| Crystal | Symmetry | Case | experimental value | Functional | Remark | Result |
|---|---|---|---|---|---|---|
| RhAl$_3$ | Cmcm | keeping the AgAl$_3$ lattice | - | rMS-RPBEl | - | average DOS within approximately ±0.2 eV of the Fermi level 0.440 states/eV per atom |
| c-BAs | - | ε_[110] = -0.8%, uniaxial | unstrained BAs (zinc blende, F-43m): smallest direct gap 4.12 eV (300 K, spectroscopic ellipsometry) | MS2 | - | calculated minimum direct energy gap 3.784 eV |
| Ta$_3$C$_2$P | P6$_3$/mmc | - | - | PET-MAD-S 1.6 (machine-learned potential) | - | formation enthalpy -0.8 eV/atom |
| Au$_2$Cu$_3$ | I4/mmm | external pressure of 12 GPa | - | DFT-r2SCAN | without LO-TO splitting | maximum zone-center phonon frequency (no LO-TO splitting) 236 cm-1 |
| ordered CdPbS$_{0.5}$Se$_{1.5}$ | P3m1 | - | - | M05-2X | - | calculated E$_{gap}$ 3.8 eV |
| PbNb$_2$O$_6$ | C2/m | (001) plane strained biaxially by +1.5% | - | DFT-HSE06 | without LO-TO splitting | maximum zone-center phonon frequency (no LO-TO splitting) 860 cm-1 |
| Mg$_2$PdGa$_3$ | Pmm2 | - | - | WC | doubtful | average DOS within approximately ±0.2 eV of the Fermi level 0.280 states/eV per atom |
| trigonal Se | - | (0001) plane strained biaxially by +4.5% | unstrained Se (P3221): smallest direct gap 1.95 eV (at an unstated temperature) | r²SCAN+D3(BJ) | - | calculated minimum direct energy gap 1.660 eV |
| MoAs | P-6m2 | ε_[0001] = -3%, uniaxial | - | SevenNet-0 (machine-learned potential) | - | V/N 16 Å3/atom |
| ordered AgNa$_{0.5}$Li$_{0.5}$ZnSe$_2$ | C222 | keeping the K$_2$NaLiZn$_2$Se$_4$ lattice | - | DFT-PBEsol | - | average DOS within approximately ±0.2 eV of the Fermi level 0.056 states/eV per atom |
| CsKCdS$_2$ | P3m1 | - | - | DFT-PBEsol | - | V/N 31 Å3/atom |
| LaRuIrP$_2$ | I-4m2 | - | - | PET-OMAD-S (machine-learned potential) | - | V/N 17 Å3/atom |